{"formula": "ZrSe₂", "sg": "Pca2₁", "case": "(100) face, 13.3 Å film", "xc": "HSE06@PBE", "electron affinity [eV]": 2.77, "lab value": "ZrSe2 (P-3m1): electron affinity = 5.02 eV ((001) face, photoemission threshold minus known band gap)"}
{"formula": "InGaZnO4", "sg": "R3m", "case": "(11-20) surface, 6.6 Å film", "xc": "DFT (LDA)", "electron affinity [eV]": 4.93}